## Sn2TiS5Se in P3m1
DFT-LDA results
remark: doubtful: the gap is so narrow that the bands may be crossed or inverted
calculated lowest direct bandgap: 0.157 eV

## stishovite (silica)
GGA-PBEsol results
calculated lowest direct bandgap: 5.318 eV
experiment: optical gap = 8.75 eV (single crystal, 290 K, optical absorption threshold)